Simulation summary

formula	symmetry	case	functional	remark	result	lab value
Ir8Li3ZnGe4	I4/mmm	-	hybrid DFT (HSE06)	-	ΔH$_f$ -0.37 eV per atom	-
CaAuAs	#187	ε_[1-100] = +1.2%, uniaxial	DFT (PBEsol)	-	DOS within ~0.2 eV of E$_F$ 0.295 states/eV per atom; Fermi velocity averaged over the Fermi surface 4.520 10⁵ m/s; E$_{strained}$ − E$_{unstrained}$ 0.883 meV/atom; stress along the uniaxial loading direction (positive for tension) 1.064 GPa	-
CrB-type ScSi	#63	+3% biaxial strain parallel to (100)	hybrid DFT (HSE06)	-	calculated bandgap energy 0.00 eV	unstrained ScSi (Cmcm): band gap 0 eV (metallic, no gap)
MoSn2S4Se2	C2/m	-	r2SCAN+rVV10	-	mean atomic volume 22.9 A^3/atom	-
Na2ScInCl6	R3	R3 order with 25% unlike pairs	hybrid DFT (HSE06)	-	calculated bandgap energy 3.93 eV	-
C$_4$F$_{12}$O$_5$Sb$_2$	#15	pressurized to 4 GPa	r2SCAN+D3(BJ)	-	lowest zone-center optical phonon frequency (negative if imaginary) 41.46 cm^-1	-
ordered Al$_{0.625}$Ga$_{0.375}$P$_{0.5}$As$_{0.5}$	#1	ε_[100] = -4.5%, uniaxial	DFT (PBEsol)	-	cell length a 6.652 Å; b-axis lattice constant 7.441 Å; unit cell dimension c 7.343 Å; crystal density 4.494 g/cm3; nearest-neighbor distance averaged over all atoms 2.462 Å; shortest As–X distance (X in the first shell) 2.511 Å	-
FeCo$_4$Cu$_3$	#47	-	DFT (r2SCAN)	-	net magnetization 1.29 μB per atom	-
BaMgSn2O6	R3	-	mBJ	-	direction-averaged hole mass m$_h$ (harmonic mean) 3.056 m_0	-
NbTeSe	#164	-	rVV10	-	mean atomic volume 25.4 A^3/atom	-
C$_{15}$Bi$_2$O$_{15}$W$_3$	#2	pressurized to 2 GPa	DD-PBE0+SOC	-	calculated minimum direct band gap 2.768 eV	-
GdYO$_4$	#12	C2/m atomic arrangement with 64% mixed pairs	hybrid DFT (HSE06)	doubtful: it includes the strain energy of another functional's geometry	energy difference ΔE with respect to the Cm ordered configuration -0.631 meV/atom	-
Si2HfVN4	R3m	-	PBEsol+DMFT	-	largest long-lived d-shell local moment in the paramagnetic state 1.097 Bohr magnetons; maximum equal-time d-shell moment 2.050 Bohr magnetons; ratio of the quasiparticle effective mass to the band mass 2.027	-
TaP	#189	-	rev-vdW-DF2	-	DOS within ~0.2 eV of E$_F$ 0.401 states/eV per atom	-
Na2Li2CaBi2	R-3m	-	vdW-DF-C09	-	m$_e$* 0.05 m_0	-
AuLi$_2$	#71	-	DFT (PBEsol)	-	ΔH$_f$ -0.44 eV per atom	-
CaZn$_2$O$_3$	#71	in the unit cell of SrZn$_2$O$_3$	HSEsol	-	calculated bandgap energy 2.68 eV	-
BeSiP$_2$	#38	-	hybrid DFT (HSE06)	-	ΔH$_f$ -0.36 eV per atom	-
Hf$_2$ZrSn$_2$Se$_{10}$	#164	-1% biaxial strain parallel to (0001)	vdW-DF-cx	-	calculated minimum direct band gap 1.059 eV	-
CuAl2-type FeSn$_2$	-	-2.4% biaxial strain parallel to (001)	SCAN+rVV10	doubtful	mean atomic volume 18.1 A^3/atom	unstrained FeSn2 (I4/mcm): volume 18.92 Å³/atom (295 K, diffraction)
Cu5AgP	P4/mmm	+6.75% shear strain between [110] and [001]	optB88-vdW	-	DOS within ~0.2 eV of E$_F$ 0.337 states/eV per atom; E$_{strained}$ − E$_{unstrained}$ 5.783 meV/atom; shear component of the stress tensor 1.949 GPa	-
Zr$_4$CoNi	#97	-	DFT (r2SCAN)	-	ΔH$_f$ -0.24 eV per atom	-
W3VTe8	P-6m2	-	r2SCAN+rVV10	-	net magnetization 0.08 μB per atom	-
Co6BGa2	P-62m	-	DFT (PBEsol)	-	crystal density 8.802 g/cm3; nearest-neighbor distance averaged over all atoms 2.238 Å; cell length a 6.404 Å; unit cell dimension c 2.676 Å; mean distance between the gallium site and the 11 closest atoms 2.488 Å	-
CuFeBr$_2$I$_2$	#1	+1% biaxial strain parallel to (010)	DFT (PBEsol)	-	mean atomic volume 31.7 A^3/atom	-
NaInMoF$_6$	#149	-	DFT (PBEsol)	-	ΔH$_f$ -2.32 eV per atom	-
Cs2NaLi2Br5	P1	-	TASK	-	direction-averaged hole mass m$_h$ (harmonic mean) 2.729 m_0	-
Hf$_4$TiBN$_4$	#87	-	vdW-DF2	-	ΔH$_f$ -1.66 eV per atom	-
AlMo$_8$	#139	-	hybrid DFT (HSE06)	-	mean atomic volume 15.3 A^3/atom	-
Ca$_2$MgAg$_4$Ga$_3$	#115	-	PET-OMat-S (machine-learned potential)	doubtful: it relaxed to a cell whose proportions differ from the given one's by over 8%	elastic stiffness c11 52.21 GPa; elastic stiffness c12 52.67 GPa; elastic stiffness c13 49.70 GPa; elastic stiffness c33 81.25 GPa; elastic stiffness c44 18.19 GPa	-
Cs$_6$AgAuS$_2$	#187	-	hybrid DFT (HSE06)	-	calculated bandgap energy 2.25 eV	-
Mo$_5$Ru$_3$Ni$_2$	#8	pressurized to 10 GPa	optB86b-vdW	-	DOS within ~0.2 eV of E$_F$ 0.926 states/eV per atom	-